DFT results

orthorhombic Cu2GeSe3 (Imm2), Si substituting for Cu, 1 in 10 | r2SCAN (remark: doubtful: the average over energy may be far from the value at the Fermi level itself, and can even change the other way) | density of states within about 0.4 eV of the Fermi level 0.174 states/eV per atom
CrRh (P4/mmm), Co dopant on a Rh site (Co_Rh), 1 in 16 | HSE03 | density of states within about 0.4 eV of the Fermi level 0.593 states/eV per atom
Nb9Pd25Ge2 (Cm), close pair | HISS | density of states within about 0.4 eV of the Fermi level 0.421 states/eV per atom
TiAl2 (I41/amd) | LDA | density of states within about 0.4 eV of the Fermi level 0.455 states/eV per atom
La6Rh2CoPt (R3), neutral interstitial H atom (H_i), 30-atom cell | PBEsol | density of states within about 0.4 eV of the Fermi level 0.724 states/eV per atom
MgLa3Bi5 (P63/mcm) | PBEsol | density of states within about 0.4 eV of the Fermi level 0.563 states/eV per atom
rock-salt FeO | LAK | density of states within about 0.4 eV of the Fermi level 0.641 states/eV per atom | spin polarisation near the Fermi level -99.80 % | largest spin moment on one atom 3.700 μB [measured: ordered moment 4.03 μB (for Fe, for the composition Fe₀.₉₉O, at 8 K, by neutron diffraction, on a powder)]
BaSr2AlO (P4/mmm) | PBEsol+D3 | density of states within about 0.4 eV of the Fermi level 0.667 states/eV per atom